DFT results

| crystal | symmetry | theory | bulk modulus [GPa] | measured |
|---|---|---|---|---|
| NbN | Fm-3m | vdW-DF-cx | 322 | bulk modulus = 292 GPa (single crystal, from measured single-crystal elastic constants) |
| wurtzite indium(III) phosphide | - | LDA | 71 | InP (F-43m): bulk modulus = 71.1 GPa |
| gallium scandium nitride (GaSc5N6) | Cm, no. 8 | PET-MAD-S 1.6 (machine-learned potential) | 151 | - |
| Cd2 Mg1 S1 Te2 | Imm2, no. 44 | GGA-PBE | 40 | - |